ordered MgS0.8Se0.2 (R3m)
functional: DFT-HSE06
calculated lowest direct band-gap energy E_dir: 3.727 eV

VGaF6 (R-3), +2.25% biaxial strain in the (0001) plane
functional: HSE12s
magnetic moment per atom: 0.25 μB/atom

TaCu2Al (P4/mmm)
functional: DFT-HSE06
calculated electronic band gap: 0.00 eV

ordered Hf0.5Zr0.5SnSe4 (P-1)
functional: DFT (LDA)
remark: doubtful: it includes the strain energy of another functional's geometry
mixing energy relative to ZrSnSe4 and HfSnSe4 in the C2/m structure: 0.141 meV atom⁻¹

FeRu3Ga12 (Amm2), +3.6% biaxial strain in the (001) plane
functional: GW (G0W0@r2SCAN)
calculated electronic band gap: 0.39 eV

ordered Cs0.5Rb0.5TlHgS2 (P2), -0.5% biaxial strain in the (001) plane
functional: DFT-PBEsol
lowest zone-center optical phonon frequency (negative if imaginary): 10.32 cm⁻¹
mean electronic dielectric constant ε∞: 5.349
directionally averaged long-wavelength refractive index: 2.313

hcp aluminum (P63/mmc)
functional: DFT (LDA)
cell volume per atom: 15.9 Å3/atom
lab value: Al (Fm-3m): volume 16.60 Å³/atom (diffraction)

Nb3Ru (Fm-3m), at 10 GPa
functional: HISS
remark: without LO-TO splitting
highest Γ-point phonon frequency: 258 cm⁻¹

GdSnN (P4/nmm), at 2 GPa
functional: DFT-r2SCAN
remark: without LO-TO splitting
highest Γ-point phonon frequency: 539 cm⁻¹

Mo2CP (P63/mmc), on the lattice of V2CP
functional: DFT-r2SCAN
remark: doubtful
density of states within about 0.2 eV of the Fermi energy: 0.481 states/eV per atom

V5Ni (Cmmm), at 1.5 GPa
functional: rev-vdW-DF2
density of states within about 0.2 eV of the Fermi energy: 1.241 states/eV per atom

GaAlSSe2 (Cc), -3% biaxial strain in the (001) plane
functional: PET-MAD-S 1.6 (machine-learned potential)
lowest zone-center optical phonon frequency (negative if imaginary): 66.31 cm⁻¹

Pt2AsP3 (P21)
functional: DFT-PBEsol
static k value: 23.8

ordered AlAs0.75Sb0.25 (Pmm2), at 1.5 GPa
functional: DSH
calculated electronic band gap: 1.50 eV

CaPdN (P42/mmc), on the lattice of CaNiN
functional: PBEsol+DMFT
long-time d-shell moment in the paramagnet (maximum over sites): 0.000 μB
largest instantaneous d-shell moment m_inst: 0.851 μB
mass enhancement m*/m: 1.034

SrIn2H2 (P-3m1)
functional: DFT-PBEsol
density of states within about 0.2 eV of the Fermi energy: 0.055 states/eV per atom
modulus of rigidity (Hill average): 29.24 GPa
VRH-averaged elastic modulus E: 70.57 GPa
C11: 101.9 GPa
C12: 36.98 GPa
C13: 17.44 GPa